{"formula": "CaAl₂C₂", "sg": "#10", "xc": "WC", "remark": "without LO-TO splitting", "highest phonon wavenumber at q = 0 (without LO–TO splitting) [1/cm]": 873}
{"formula": "B2 MgY", "xc": "DFT (PBEsol)", "remark": "without LO-TO splitting", "highest phonon wavenumber at q = 0 (without LO–TO splitting) [1/cm]": 229}
{"formula": "NaLaO₂", "sg": "#166", "xc": "DFT (PBE)", "remark": "doubtful; without LO-TO splitting", "highest phonon wavenumber at q = 0 (without LO–TO splitting) [1/cm]": 414}
{"formula": "zinc blende GaAs", "case": "(001) in-plane biaxial strain of -1%", "xc": "bond-order (force field)", "remark": "without LO-TO splitting", "highest phonon wavenumber at q = 0 (without LO–TO splitting) [1/cm]": 310, "experimental value": "unstrained GaAs (F-43m): highest zone-centre phonon 269.1 cm⁻¹ (polycrystal, 295 K, micro-Raman)"}
{"formula": "ordered Sn₀.₅Ge₀.₅", "sg": "#186", "case": "ε_[0001] = -1.2%, uniaxial", "xc": "DFT (PBEsol)", "remark": "without LO-TO splitting", "highest phonon wavenumber at q = 0 (without LO–TO splitting) [1/cm]": 234}
{"formula": "2H-SiC", "sg": "P63mc", "case": "-1% biaxial strain in the (0001) plane", "xc": "DFT (PBE)", "remark": "without LO-TO splitting", "highest phonon wavenumber at q = 0 (without LO–TO splitting) [1/cm]": 824, "experimental value": "unstrained SiC (3C (zinc blende), F-43m): highest zone-centre phonon 797.5 cm⁻¹ (292 K, FTIR reflectance)"}
{"formula": "InPS4", "sg": "I-4", "case": "-1.5% biaxial strain in the (100) plane", "xc": "DFT (PBEsol)", "remark": "without LO-TO splitting", "highest phonon wavenumber at q = 0 (without LO–TO splitting) [1/cm]": 547}
{"formula": "Al2PAs", "sg": "R3m", "xc": "PET-OMAD-S+D3(BJ) (machine-learned potential)", "remark": "without LO-TO splitting", "highest phonon wavenumber at q = 0 (without LO–TO splitting) [1/cm]": 427}
{"formula": "Sc₂MoN₂O₂", "sg": "#187", "xc": "MACE-MPA-0 (machine-learned potential)", "remark": "without LO-TO splitting", "highest phonon wavenumber at q = 0 (without LO–TO splitting) [1/cm]": 500}
{"formula": "ordered Hg₀.₄Zn₀.₆S₀.₈Se₀.₂", "sg": "#160", "xc": "Stillinger-Weber (force field)", "remark": "without LO-TO splitting", "highest phonon wavenumber at q = 0 (without LO–TO splitting) [1/cm]": 451}
{"formula": "LuPbAsI2", "sg": "P-6m2", "xc": "rVV10", "remark": "without LO-TO splitting", "highest phonon wavenumber at q = 0 (without LO–TO splitting) [1/cm]": 231}
{"formula": "zinc blende GaBi", "xc": "revPBE+D3(BJ)", "remark": "without LO-TO splitting", "highest phonon wavenumber at q = 0 (without LO–TO splitting) [1/cm]": 187}